{"compound": "anatase-type O2Zr", "method": "rigid-ion Morse (force field)", "remark": "without LO-TO splitting", "highest phonon wavenumber at q = 0 (without LO–TO splitting) [cm-1]": 885, "experimental value": "O2Zr (monoclinic, P21/c): highest zone-centre phonon = 753 cm⁻¹ (powder, Raman spectroscopy)"}
{"compound": "AsGaInP", "space_group": "P3m1", "method": "PET-OMAD-S (machine-learned potential)", "remark": "without LO-TO splitting", "highest phonon wavenumber at q = 0 (without LO–TO splitting) [cm-1]": 311}
{"compound": "Ge6Mn3Nb3Y", "space_group": "P6mm", "system": "(0001) plane strained biaxially by -1.6%", "method": "optB86b-vdW", "total magnetic moment per atom [μ_B/atom]": 0.44}
{"compound": "Ba2LaO6Ta", "space_group": "R-3", "system": "(0001) plane strained biaxially by +2%", "method": "DFT-PBE", "computed minimum vertical band gap [eV]": 3.572}
{"compound": "rock-salt YAs", "space_group": "Fm-3m", "method": "optB86b-vdW", "electronic DOS in a window of about ±0.2 eV centered on the Fermi energy [states/eV per atom]": 0.113, "Voigt–Reuss–Hill shear modulus [GPa]": 54.02, "modulus of elasticity (Hill average) [GPa]": 132.5, "single-crystal elastic constant C11 [GPa]": 196.5, "single-crystal elastic constant C12 [GPa]": 22.94, "single-crystal elastic constant C44 [GPa]": 38.95}
{"compound": "BaO6SrTi2", "space_group": "Amm2", "method": "PBE+U", "computed minimum vertical band gap [eV]": 2.738, "experimental value": "BaO6SrTi2 (alloy, Pm-3m): smallest direct gap = 3.96 eV (film, optical transmittance)"}
{"compound": "BaP2Pd2", "space_group": "P4/mmm", "method": "DFT-PBEsol", "volumetric mass density [g/cm³]": 6.876, "mean nearest-neighbour (NN) spacing [angstrom]": 2.616, "lattice parameter a [angstrom]": 4.223, "lattice parameter c [angstrom]": 5.581, "average nearest-neighbor distance at the 6-coordinate P site [angstrom]": 2.552, "experimental value": "a = 4.256, c = 5.647 Å (CeMg2Si2 type, powder)"}
{"compound": "AuCuSn2", "space_group": "Pmma", "method": "DFT-PBE", "electronic DOS in a window of about ±0.2 eV centered on the Fermi energy [states/eV per atom]": 0.350}
{"compound": "CoFePt2", "space_group": "F-43m", "method": "EAM (force field)", "remark": "without LO-TO splitting", "highest phonon wavenumber at q = 0 (without LO–TO splitting) [cm-1]": 251}
{"compound": "GeLiNbO5", "space_group": "Pnma", "method": "HSE06@PBE", "computed bandgap energy [eV]": 5.53}
{"compound": "AlGa2InO6", "space_group": "R3", "system": "(0001) plane strained biaxially by +3%", "method": "DFT-PBE", "m_e* [m_0]": 0.21}
{"compound": "O5SbTa", "space_group": "P2/m", "method": "DFT-PBEsol", "enthalpy of formation [eV atom⁻¹]": -2.11}
{"compound": "CdMnO4Zn2", "space_group": "P3m1", "system": "in the MgCdZn2O4 lattice", "method": "DFT-PBE", "total magnetic moment per atom [μ_B/atom]": 0.60}
{"compound": "Cd3Se4Zn", "space_group": "Cm", "method": "Stillinger-Weber (force field)", "incompressibility [GPa]": 57}
{"compound": "FeSi-type RuSi", "method": "DFT-PBEsol", "lowest zone-centre optic mode frequency (negative when imaginary) [cm-1]": 163.6}
{"compound": "hcp Ag", "system": "(0001) plane strained biaxially by -0.75%", "method": "DFT-PBE", "out-of-plane strain ε_⊥ for the (0001) orientation [%]": 0.640}
{"compound": "hcp Ni", "space_group": "P63/mmc", "method": "DFT-PBEsol", "electronic DOS in a window of about ±0.2 eV centered on the Fermi energy [states/eV per atom]": 1.961, "average Fermi velocity [10⁵ m/s]": 2.183, "spin polarization around the Fermi energy [%]": -82.94, "largest atomic spin magnetic moment [Bohr magnetons]": 0.684, "E − E_fcc [meV/atom]": 28.76, "experimental value": "Ni (fcc, Fm-3m): ordered moment = 0.6 μB (for Ni, 0 K, neutron diffraction)"}
{"compound": "GeSi", "space_group": "I-4m2", "method": "DFT (LDA)", "lowest zone-centre optic mode frequency (negative when imaginary) [cm-1]": 108.1}
{"compound": "Ga2Ge2Se5", "space_group": "P-3m1", "method": "DFT (LDA)", "remark": "without LO-TO splitting", "highest phonon wavenumber at q = 0 (without LO–TO splitting) [cm-1]": 235}
{"compound": "F4Ge", "space_group": "I4/mmm", "system": "at p = 2 GPa", "method": "r2SCAN+D3(BJ)", "lattice parameter a [angstrom]": 3.752, "volumetric mass density [g/cm³]": 4.623, "mean nearest-neighbour (NN) spacing [angstrom]": 1.773, "average nearest-neighbor distance at the 6-coordinate Ge site [angstrom]": 1.819, "experimental value": "F4Ge (I-43m) at ambient pressure: density = 3.148 g/cm³ (solid)"}
{"compound": "h-BN", "method": "DFT (LDA)", "V/N [A^3/atom]": 8.7, "experimental value": "volume = 9.04 Å³/atom (diffraction)"}
{"compound": "Ba2O6PaY", "space_group": "Fm-3m", "method": "MACE-MPA-0 (machine-learned potential)", "remark": "without LO-TO splitting", "highest phonon wavenumber at q = 0 (without LO–TO splitting) [cm-1]": 737}
{"compound": "Bi2Sb4Te9", "system": "2D form", "method": "DFT-r2SCAN", "conduction band minimum below the vacuum level [eV]": 4.29}
{"compound": "ReS3SeW", "space_group": "P3m1", "method": "DFT (LDA)", "total magnetic moment per atom [μ_B/atom]": 0.00}
{"compound": "GePd6Si2", "space_group": "P-6", "method": "vdW-DF-cx", "electronic DOS in a window of about ±0.2 eV centered on the Fermi energy [states/eV per atom]": 0.210}
{"compound": "Ge2STe", "space_group": "Pm", "system": "+1.6% equibiaxial strain in (100), other strain components zero", "method": "DFT-HSE06", "computed minimum vertical band gap [eV]": 0.686}
{"compound": "O6Pb2SnTi", "space_group": "I4/m", "method": "SevenNet-0 (machine-learned potential)", "enthalpy of formation [eV atom⁻¹]": -1.88}
{"compound": "WC-type NNb", "space_group": "P-6m2", "system": "+2% uniaxial deformation along [0001]", "method": "DFT-PBEsol", "electronic DOS in a window of about ±0.2 eV centered on the Fermi energy [states/eV per atom]": 0.104, "E_strain [meV/atom]": 9.349, "axial stress under uniaxial loading (tensile positive) [GPa]": 14.48}
{"compound": "Hf2S7SeZr2", "space_group": "Cm", "method": "PET-MAD-S 1.6 (machine-learned potential)", "Voigt–Reuss–Hill shear modulus [GPa]": 29.05, "modulus of elasticity (Hill average) [GPa]": 71.59, "Poisson's ratio from the Hill-averaged bulk and shear moduli": 0.232, "longitudinal sound velocity v_l (polycrystalline) [km s⁻¹]": 4.129, "shear sound speed (polycrystalline) [km s⁻¹]": 2.438, "θ_D from elastic constants [K]": 279.3}
{"compound": "Hf2Ta3NbC6", "space_group": "Pm", "method": "MACE-MPA-0 (machine-learned potential)", "remark": "without LO-TO splitting", "highest phonon wavenumber at q = 0 (without LO–TO splitting) [cm-1]": 662}
{"compound": "GeHf2O8Si", "space_group": "C2/m", "method": "SevenNet-l3i5 (machine-learned potential)", "V/N [A^3/atom]": 10.8}
{"compound": "SrLa2Fe2O7", "space_group": "I4mm", "method": "PBE+U", "lattice parameter a [angstrom]": 3.932, "lattice parameter c [angstrom]": 20.49}